Calculated properties

* Ba₂SrCa₇Zn₂ [I4mm]: BEEF-vdW volume 41 Å3/atom
* SrCuO₆I [P312], under uniaxial strain of -0.75% in the [11̄00] direction: HSE06 volume 14 Å3/atom
* palladium monotelluride (PdTe) [Cmcm]: HSE06 volume 21 Å3/atom; vs observed: PdTe (P63/mmc): volume 21.17 Å³/atom (diffraction)
* CdSb₂ [P3̄m1]: MS2 volume 27 Å3/atom
* HfTiAu2 [P4mm], at 10 GPa: LDA volume 16 Å3/atom
* YZrAl₄ [F4̄3m]: PET-OMat-S (machine-learned potential) volume 19 Å3/atom
* AlGaSe₅ [I4̄]: r2SCAN volume 25 Å3/atom
* Ta2Ni [Fmmm]: r2SCAN volume 15 Å3/atom; vs observed: Ta2Ni (I4/mcm): volume 15.55 Å³/atom (diffraction)
* Ca₂Li₂HfSe₅ [C2/m]: r2SCAN+D3(BJ) volume 22 Å3/atom
* Ba3BN3 [P4/mmm]: PET-MAD-S 1.6 (machine-learned potential) volume 21 Å3/atom
* Ag5Sn [R32]: LDA volume 17 Å3/atom
* Sc₂N [P6₃mc], +3.6% isotropic strain within the (112̄0) plane: HSE06 volume 17 Å3/atom